First-principles data

crystal & symmetry & system & measured & method & remark & result \\
\hline
SnGeO₄ & Cmmm & biaxially strained by -2.4% in the (100) plane & - & HSE06 & - & calculated smallest direct gap 3.372 eV \\
SnZn₄Te₄Se & Cm & - & - & HSE06 & - & calculated smallest direct gap 1.931 eV \\
half-Heusler TiNiGe & F-43m & - & - & r2SCAN & - & calculated smallest direct gap 1.651 eV \\
K4NiPdSe4 & C2/m & on the lattice of K4NiPdTe4 & - & GW (G0W0@r2SCAN) & - & calculated smallest direct gap 1.339 eV \\
Mg3HgTi4N8 & P1 & - & - & HSE06 & - & calculated smallest direct gap 3.277 eV \\
Sr₂CdPBi & Cmc2₁ & constrained to the Ca₂CdPBi lattice & - & AM05 & - & calculated smallest direct gap 0.173 eV \\
CdZnS₂ (cadmium zinc sulfide) & P3m1 & - & - & HSE06@PBE & - & calculated smallest direct gap 2.385 eV \\
Sr₃Mg₂Ag₂Bi₄ intermetallic & P3̄m1 & biaxially strained by +1.2% in the (0001) plane & - & SCAN0 & - & calculated smallest direct gap 0.500 eV \\
wurtzite-stannite Cu2HgGeS4 & Pmn21 & +0.75% biaxial strain in the (010) plane & unstrained Cu2HgGeS4 (high-temperature orthorhombic, Pmn21): band gap = 1.6 eV & BEEF-vdW & - & calculated smallest direct gap 0.198 eV \\
WSSe & Pm & +2.25% axial strain along [001] at fixed cross-section & WSSe (alloy, P63/mmc): optical gap = 1.77 eV (1 layer, micro-photoluminescence peak) & HSE06@PBE & - & calculated smallest direct gap 1.719 eV \\
AgSeO₃ & P2₁/m & - & - & HSEsol & - & calculated smallest direct gap 1.929 eV \\
Sr2Ca2SiGe & Imma & +1.5% biaxial strain in the (001) plane & - & MVS & - & calculated smallest direct gap 1.158 eV \\
Sb₂Te₃ & P3̄m1 & uniaxial [11̄00] strain of +3% & - & rev-vdW-DF2 & doubtful: the gap is so narrow that the bands may be crossed or inverted & calculated smallest direct gap 0.048 eV \\
SiH₄ & I4̄3m & biaxially strained by -0.8% in the (111) plane & - & revPBE0 & - & calculated smallest direct gap 9.204 eV \\
Pb8SSe7 & P-6m2 & - & - & SCAN0 & - & calculated smallest direct gap 2.469 eV \\
Cd2ZnGe2O7 & P-421m & - & - & MS2 & - & calculated smallest direct gap 1.510 eV \\
InGaCdO₄ (indium gallium cadmium oxide) & R3m & constrained to the InGaZnO₄ lattice & - & r2SCAN & - & calculated smallest direct gap 1.591 eV \\
Sc₂Al₂GaN₅ (scandium aluminum gallium nitride) & R3̄m & - & - & evGW0@r2SCAN & - & calculated smallest direct gap 3.729 eV \\
CaPb₂Te₃ (calcium lead telluride) & Immm & uniaxial [010] strain of +0.5% & - & r2SCAN & - & calculated smallest direct gap 1.761 eV \\
C₆H₈B₂Te₄ & P1̄ & - & - & r2SCAN+D3(BJ) & - & calculated smallest direct gap 1.693 eV \\
Sr2SnH8 & C2/m & -1% biaxial strain in the (001) plane & - & HSE06 & - & calculated smallest direct gap 3.615 eV; energy relative to the unstrained cell 0.712 meV/atom; mean in-plane stress, positive in tension -0.636 GPa \\
post-perovskite PtCaO₃ & - & - & - & GLLB-SC & - & calculated smallest direct gap 2.425 eV \\
Rb4O8ICl3 & Imm2 & +2% uniaxial strain along [010], other dimensions held & - & HSE06 & - & calculated smallest direct gap 3.138 eV \\
Al₃InAsSb₃ & P3m1 & - & - & HSE06 & - & calculated smallest direct gap 0.919 eV \\